| Formula | Space group | System | Method | Remark | Result | measured |
|---|---|---|---|---|---|---|
| NbO₄Ti | I4̄m2, tetragonal | (100) face, 5.9 Å film | DFT (PBE) | - | DOS within ~0.2 eV of EF 0.323 states/eV per atom; near-EF spin polarization 25.56 %; maximum site-projected spin moment 0.318 Bohr magnetons | - |
| AlInNSb | P3m1, trigonal | (112̄0) face, 5.8 Å film | DFT (PBEsol) | - | WF 4.8 eV | - |
| PbSnTe2 | R-3m | (11-20) surface, 8.9 Å film | DFT-LDA | - | E_vac − E_CBM 4.2 eV | - |
| corundum-type In2O3 | R-3c | (0001) surface, 9.7 Å film | DFT (PBEsol) | - | E_vac − E_CBM 5.1 eV | In2O3 (Ia-3): electron affinity = 4.45 eV |
| InGaO3 | R-3 | (0001) surface, 14.1 Å film | DFT (PBEsol) | - | E_vac − E_CBM 4.5 eV | - |
| AsBaFe₂P | I4mm, tetragonal | substitutional Cs impurity at the Ba site, 1 in 5 | BLYP | doubtful: it includes the strain energy of another functional's geometry | energy of substitution 1.6 eV | - |
| LiNiP | - | (100) slab, about 8 Å thick (on the ordered crystal's own axes) | DFT (PBEsol) | - | DOS within ~0.2 eV of EF 0.581 states/eV per atom | - |
| SnMoS4 | P-6m2 | neutral S vacancy (next to 3 Mo), under +2.4% of biaxial strain in the (0001) plane, 24-atom cell, from the pure elements | MACE-MPA-0 (machine-learned potential) | doubtful: it includes the strain energy of another functional's geometry | E_f 2.4 eV | - |
| ordered Al₀.₈₇₅In₀.₁₂₅P₀.₅As₀.₂₅Sb₀.₂₅ | Cm, monoclinic | - | r2SCAN meta-GGA | doubtful: it includes the strain energy of another functional's geometry | formation energy per atom -0.5 eV per atom | - |
| BN | P6̄m2, hexagonal | isolated sheet, 3 layers | r2SCAN+rVV10 | - | ionization energy 6.0 eV | - |
| AlIn₅N₆ | P4̄m2, tetragonal | - | PET-OMat-S (machine-learned potential) | - | atomic volume 15 Å^3/atom | - |
| 3R-AgAlO₂ | - | - | r2SCAN meta-GGA | - | calculated largest gap near EF 1.871 eV; calculated HOMO-LUMO gap 1.871 eV | band gap = 3.2 eV (3-layer polytype, powder, diffuse reflectance) |
| Cs2SnI6 | Fm-3m | neutral Cs vacancy, 36-atom cell | DFT (PBE) | - | average nearest-neighbor outward relaxation at the defect site 0.063 Å; max. displacement of host atoms 0.066 Å | - |
| B₄N₃P | P4̄3m, cubic | neutral P-on-N antisite, 64-atom cell, from the pure elements | MACE-MPA-0+D3(BJ) (machine-learned potential) | - | E_f 2.5 eV | - |
| PbS | - | (001) film, about 12 Å thick, with Sn for the outermost Pb | rVV10 | - | ionization energy 4.7 eV | - |
| IrScSi₃ | I4mm, tetragonal | (100) face, 8.1 Å film | DFT (PBEsol) | - | average nearest-neighbor distance 2.413 Å; slab thickness between the outermost nuclei 6.406 Å; minimum distance between any two atoms 2.257 Å | - |